{"formula": "PaN2", "sg": "Fm-3m", "xc": "r²SCAN+rVV10", "heat of formation [eV atom⁻¹]": -1.49}
{"formula": "YCdSn", "sg": "Pnma", "case": "(001)-oriented surface", "xc": "RPBE", "remark": "relaxed again to a volume 9% larger than its try's", "adsorption energy of atomic hydrogen at the GGA-RPBE level [eV]": -0.44, "ΔE_CH3* (RPBE) [eV]": 0.80, "RPBE ΔΔE_ads (H − CH3) [eV]": -1.24}
{"formula": "Zr5Al2C3", "sg": "R-3m", "xc": "r2SCAN", "volume [Å³ per atom]": 16.6}
{"formula": "K4NO4(NO3)", "sg": "Cm", "xc": "r2SCAN", "volume [Å³ per atom]": 15.4}
{"formula": "lithium metahafnate (Li2HfO3)", "sg": "C2/c", "xc": "DD-r²SCANH with spin-orbit coupling", "calculated band-gap energy [eV]": 7.31}
{"formula": "Σ5(210) GB in Cu with two B solutes", "xc": "VASP (PBEsol)", "γGB [J m⁻²]": -0.687, "work of separation (WoS) [J m⁻²]": 3.45, "eGB [Å]": 0.550}
{"formula": "tantalum oxide phosphate (TaO(PO4))", "sg": "C2/c", "experiment": "TaO(PO4) (P21/c): volume = 14.08 Å³/atom (diffraction)", "xc": "r2SCAN", "volume [Å³ per atom]": 12.7}
{"formula": "ScTaN2", "sg": "P6_3/mmc", "xc": "r2SCAN", "total magnetic moment per atom [μ_B/atom]": 0.00}
{"formula": "B2 AuZn", "sg": "Pm-3m", "experiment": "formation enthalpy = -46.1 kJ/mol (298 K)", "xc": "r2SCAN", "heat of formation [eV atom⁻¹]": -0.22}
{"formula": "Cd knocked out of GaP at +1% strain", "xc": "PBEsol", "Frenkel energy [eV]": 4.46}
{"formula": "TmAgS2", "sg": "I41md", "xc": "r2SCAN", "volume [Å³ per atom]": 21.2}
{"formula": "Si: the Si(001) surface with 2 Ge, 1 Sb and 1 Si added, structure c9624f", "xc": "Our DFT code (PBEsol)", "energy difference ΔE with respect to the starting configuration [eV]": -0.29}
{"formula": "Ra3ClF5", "sg": "R3m", "xc": "r2SCAN", "density [g cm⁻³]": 6.52, "E_compound − E_competing phases [meV per atom]": 77, "cohesive energy [eV atom⁻¹]": 4.92}
{"formula": "Au Σ5(210) with Y", "xc": "PBE", "γGB [J m⁻²]": 0.007, "work of separation (WoS) [J m⁻²]": 1.57, "solute segregation energy [eV per solute]": -0.909, "segregation energy for the most loosely bound solute [eV]": -0.909}
{"formula": "LaAuSb", "sg": "P63/mmc", "case": "(0001) surface", "xc": "r²SCAN+rVV10", "WF [eV]": 2.10}
{"formula": "ThCo2Ge2", "sg": "I4/mmm", "xc": "r2SCAN", "max. atomic moment [μB]": 0.99, "saturation magnetization [T]": 0.25, "absolute spin polarisation at the Fermi level [%]": 7, "FM stabilisation energy against the most favourable competing order [meV per magnetic atom]": 8}
{"formula": "+2%-strained surface with F-Si-O-Si(NH)-Cl dimer units", "xc": "r²SCAN ΔSCF with a full core hole", "O 1s XPS peak shift [eV]": -0.59, "Si 2p XPS shift of the left-hand atom [eV]": 1.84}
{"formula": "ZnTe, doped with 10^17 cm⁻³ P, grown at 700 °C with anion share 0.5", "xc": "HSE (33% exact exchange) defect energies in mass action", "remark": "in holes, at the solubility limit", "log10 of the doping limit in cm⁻³": 18.40}
{"formula": "YSnI", "sg": "Pmmn", "xc": "r²SCAN+rVV10", "volume [Å³ per atom]": 37.9}
{"formula": "double perovskite cesium sodium scandium chloride", "xc": "HSE06", "calculated minimum vertical gap between the valence and conduction bands [eV]": 5.55}
{"formula": "CrB-type VB", "sg": "Cmcm", "xc": "r²SCAN+rVV10", "total magnetic moment per atom [μ_B/atom]": 0.00}
{"formula": "NaAc4AsTe4", "sg": "R-3m", "xc": "r2SCAN", "density [g cm⁻³]": 6.91, "E_compound − E_competing phases [meV per atom]": 8, "cohesive energy [eV atom⁻¹]": 4.47, "total DOS at the Fermi energy [per eV per atom]": 0.33}
{"formula": "Ba2LaSbO6", "sg": "R-3", "xc": "r2SCAN", "total magnetic moment per atom [μ_B/atom]": 0.00}
{"formula": "Ge: germanium with 3 O added, structure 901823", "xc": "r2SCAN", "energy difference ΔE with respect to the starting configuration [eV]": -4.87}
{"formula": "In knocked out of AlAs at +2.3% strain", "xc": "PBEsol Born-Oppenheimer dynamics", "minimum recoil energy for displacement [eV]": 7.77}
{"formula": "Cs2TeF6", "sg": "P31c", "xc": "r²SCAN+rVV10", "total magnetic moment per atom [μ_B/atom]": 0.00}
{"formula": "LiCoN", "sg": "Pmma", "xc": "r²SCAN+rVV10", "heat of formation [eV atom⁻¹]": -0.19}
{"formula": "La2Os2Br", "sg": "P-6m2", "xc": "r2SCAN", "heat of formation [eV atom⁻¹]": -0.81}
{"formula": "PdPt4Si", "sg": "I4/mcm", "xc": "r2SCAN", "density [g cm⁻³]": 17.12, "E_compound − E_competing phases [meV per atom]": 68, "cohesive energy [eV atom⁻¹]": 5.60, "total DOS at the Fermi energy [per eV per atom]": 0.75}
{"formula": "Li2MgZrO4", "sg": "P2/c", "xc": "a hybrid's calculation of manganese's light (HSE06 ΔSCF on r²SCAN+U's structure, scaled to measurement)", "spectral position of the Mn(IV) ²E line [eV]": 1.85}
{"formula": "MgCd2I6", "sg": "P-31m", "case": "(10-12)-oriented surface", "xc": "r²SCAN+rVV10", "E_surf [J m⁻²]": 0.20}
{"formula": "SrLuInO4", "sg": "Pnma", "case": "interstitial H atom (H_i)", "xc": "r²SCAN+rVV10, against HSE06's band edges", "depth of the hydrogen interstitial donor level below the conduction band edge [eV]": 0.98, "EA − EV [eV]": 3.59, "energy separation between the deepest defect level and the nearest band edge [eV]": 0.98}